Computed values

GaSc2AlB2N6 (Cm, No. 8)
functional: GGA-PBE
D_calc: 3.921 g/cm^3
average nearest-neighbor distance: 1.758 Å
lattice parameter a: 11.16 Å
lattice parameter b: 3.122 Å
lattice parameter c: 7.215 Å
∠(a, c) of the conventional cell: 99.93 °

Cd4S3Te (Pmm2, No. 25)
functional: DFT-LDA
formation energy per atom: -0.57 eV atom⁻¹

β-indium monoselenide (P6_3/mmc, No. 194), nanosheet, 2 monolayers
functional: HSE06+D3(BJ)-ATM
calculated Eg: 1.84 eV
experimental value: InSe (P63/mmc): band gap 1.34 eV (as the energy of the lowest free exciton, at 17 K, by optical absorption, on a single crystal)

Co3ZnSi5 (P3m1, No. 156), neutral silicon antisite on the zinc site, supercell of 36 atoms
functional: GGA-PBE
DOS within ~0.4 eV of EF: 0.471 states/eV per atom

SnGePBr, nanosheet
functional: GGA-PBEsol
average in-plane Young's modulus of the sheet: 64.20 N/m

Ba2ZrTiO6 (P4mm), F substituting for O (next to 1 Ti), 1 in 24
functional: GGA-PBEsol
lattice parameter a: 5.749 Å
lattice parameter c: 4.157 Å
average distance from the dopant atom to the nearest neighboring atom: 2.239 Å
relative change in mean atomic volume: -0.057 %

Li3PS4 (I-42m), (100) surface, 11.2 Å film
functional: GGA-PBE
E_vac − E_VBM: 5.79 eV

In2Ga3AlN6 (Cm, No. 8), indium-site tin (site 2 of 2), 1/6 substitution
functional: PBEsol+D3(BJ)
remark: doubtful: it includes the strain energy of another functional's geometry
substitutional energy: 0.76 eV

Cd3S2Se (I-4m2, No. 119), selenium-site bromine, 1/5 substitution
functional: r²SCAN
lattice parameter a: 4.237 Å
lattice parameter c: 18.05 Å
doped-site bond distance d_avg, averaged over the 4 nearest neighbours: 2.875 Å
relative change in mean atomic volume: 1.945 %

Ge7Sn (Pmn21), neutral Ge-on-Sn antisite, 32-atom cell, Ge-rich
functional: MACE-MPA-0 (machine-learned potential)
formation energy E_f: 0.01 eV

SnSi2Ge3 (P3m1), (11-20) surface, 8.2 Å film, hydrogen-capped
functional: GGA-PBEsol
E_vac − E_VBM: 4.25 eV

HfTi2N3 (I4/mmm, No. 139), neutral missing hafnium atom, 30-atom supercell, referenced to the pure elements
functional: r²SCAN
remark: doubtful: it includes the strain energy of another functional's geometry
formation energy E_f: 2.65 eV

ZrTa2C3 (Immm, No. 71), (001) face, 4.8 Å thick layer
functional: r²SCAN
work function Φ: 4.26 eV

Pb2SSe (P4/nmm, No. 129), (100) face, 4.2 Å thick layer
functional: GGA-PBEsol
E_vac − E_VBM: 4.84 eV

Ga5P3As2 (R3m, No. 160), (11-20) face, 4.0 Å thick layer
functional: r²SCAN
E_vac − E_VBM: 5.68 eV

vanadium dioxide(R), (001) face, 7.0 Å thick layer
functional: AM05
DOS within ~0.2 eV of EF: 0.507 states/eV per atom
spin polarization around the Fermi energy: 69.63 %
maximum atom-resolved spin moment: 0.657 μ_B

Cd2Zn3S5 (Cm, No. 8), zinc-site boron (site 2 of 3), 1/9 substitution
functional: PW91
remark: doubtful: it includes the strain energy of another functional's geometry
substitutional energy: 3.28 eV

rocksalt lithium fluoride, neutral fluorine self-interstitial, 32-atom supercell, Li-rich conditions
functional: GGA-PBE
formation energy E_f: 7.74 eV

GeSiO4 (P2_12_12, No. 18), neutral missing germanium atom, supercell of 24 atoms
functional: GGA-PBE
calculated largest spacing between adjacent energy levels near the Fermi level: 2.747 eV
calculated energy separation between the highest filled and lowest empty states: 0.000 eV

VWMoSi6 (Fmm2, No. 42), (100) face, 4.5 Å thick layer
functional: GGA-PBE
average nearest-neighbor distance: 2.499 Å
film thickness (nucleus to nucleus): 2.593 Å
minimum interatomic distance: 2.453 Å

moganite (silicon dioxide)
functional: non-SCC DFTB (tight binding)
volume per atom: 12.6 A^3/atom
experimental value: volume 12.67 Å³/atom (298 K, diffraction)

Al4AsSb3 (I-42m, No. 121), neutral missing antimony atom (site 2 of 2), 32-atom supercell, referenced to the pure elements
functional: PET-OMat-S (machine-learned potential)
remark: doubtful
formation energy E_f: 3.29 eV

PdAuSn8, slab model of the (010) surface, thickness ≈ 12 Å, indices referred to the ordered cell, Bi substituted for the outermost Sn
functional: GGA-PBE
remark: doubtful
DOS within ~0.2 eV of EF: 0.556 states/eV per atom

Ti2SiGe3 (C2, No. 5), (100) face, 6.5 Å thick layer
functional: rev-vdW-DF2
remark: doubtful: it includes the strain energy of another functional's geometry
surface energy: 1.61 J/m2